Calculated properties

As measured, TlI (Pm-3m) has a volume of 36.99 Å³/atom (diffraction). We ran rev-vdW-DF2 on NaCl-type TlI and found that its mean atomic volume is 42.7 Å³/atom.
We ran DFT (PBE) on SnSi₂O₆ (space group C222) (in the GeSi₂O₆ lattice) and found that its mean nearest-neighbor separation is 1.639 Å and its average nearest-neighbor distance at the 4-coordinate Sn site is 1.930 Å.